- Na6AsPO8 in P23, cubic, at 7.5 GPa: PET-OMat-S (machine-learned potential) average volume per atom 12.4 A^3/atom
- GeSi4C5 in R3m, rhombohedral, at 3 GPa: rev-vdW-DF2 average volume per atom 10.6 A^3/atom
- FeB-type TiSi, +1% uniaxial strain along [001]: DFT (PBEsol) average volume per atom 14.6 A^3/atom
- Cu2NbN2Br in P-6m2, +4.5% biaxial strain in the (10-10) plane: PET-MAD-S 1.6 (machine-learned potential) average volume per atom 13.7 A^3/atom
- SnSi4Ge5 in Cm, monoclinic, +4.5% uniaxial strain along [001]: DFT-LDA average volume per atom 22.4 A^3/atom
- In2PSb in P3m1, trigonal: DFT-LDA average volume per atom 29.1 A^3/atom
- ZrTiN2 in R-3m, rhombohedral, +1.6% biaxial strain in the (0001) plane: SevenNet-l3i5 (machine-learned potential) average volume per atom 11.1 A^3/atom
- TiO2-II in Pbcn, orthorhombic, -2% uniaxial strain along [010]: DFT (PBE) average volume per atom 10.4 A^3/atom; vs lab value: unstrained TiO2 (P42/mnm): volume = 10.39 Å³/atom (300 K, diffraction)
- MgO: DFT-LDA average volume per atom 9.2 A^3/atom; vs lab value: volume = 9.34 Å³/atom (diffraction)
- Hf3Ti2N5 in R-3m, +2% uniaxial strain along [0001]: DFT (PBEsol) average volume per atom 10.7 A^3/atom
- TaTi3Si4 in Pmmm, -1.5% uniaxial strain along [100]: DFT (PBEsol) average volume per atom 14.4 A^3/atom
- AuAlCl4 in R-3m, rhombohedral: DFT-LDA average volume per atom 19.7 A^3/atom